Computed values

* In3GaP2As2 (0 1 0) surface (space group Cm), film thickness 4.2 Å: PBEsol ionisation energy 5.28 eV
* AlBN2 (space group P3m1), (11-20) surface, 8.6 Å film: r²SCAN ionisation energy 5.31 eV
* yttrium oxide (Y2O3) (space group R-3c), (0001) face, film thickness 7.6 Å: r²SCAN+rVV10 ionisation energy 4.34 eV
* TiO2-II (space group Pbcn), (100) surface, 6.8 Å film: LDA ionisation energy 8.11 eV [experimental value: TiO2 (anatase, I41/amd): ionisation energy = 7.3 eV (valence band maximum relative to vacuum)]
* InGaSSe (space group P3m1), two-dimensional structure, 2 ML: r²SCAN+D3(BJ) (remark: doubtful) ionisation energy 6.43 eV
* zirconium disulfide (ZrS2) (space group P-3m1), two-dimensional structure, 2 ML: r²SCAN ionisation energy 6.71 eV [experimental value: ZrS2 (P-3m1): ionisation energy = 6.9 eV (single crystal, (001) face, photoemission threshold)]
* TiSiC2 (space group P3m1), (11-20) surface, 9.7 Å film: PBE ionisation energy 4.23 eV
* marcasite-type RuAs2 (space group Pnnm), (010) surface, 12.3 Å film: PBEsol ionisation energy 5.06 eV
* cubic GeTe (space group Fm-3m), (100) surface, 18.0 Å film: PBE (remark: doubtful: the cells may differ in a second way, such as a distortion that only some of them made, so their differences needn't come from the stated change) ionisation energy 4.45 eV
* delafossite silver indium oxide (11-20) surface (space group R-3m), film thickness 9.9 Å: vdW-DF-cx ionisation energy 5.12 eV
* β-indium monoselenide, two-dimensional structure, 1L: PBE+D3(BJ) ionisation energy 5.99 eV
* SiC, sheet: HSE06 ionisation energy 5.51 eV
* tantalum niobium oxide (TaNbO5) (space group P2_1/m), (0 1 0) face, film thickness 9.6 Å: PBE ionisation energy 5.99 eV
* 1T-SnSe2 (space group P-3m1), sheet, 3 layers: RPBE ionisation energy 5.84 eV
* titanium tin sulfide (TiSn2S6), two-dimensional structure: r²SCAN ionisation energy 6.68 eV
* SiO2, (001) film, about 9 Å thick: r²SCAN ionisation energy 8.20 eV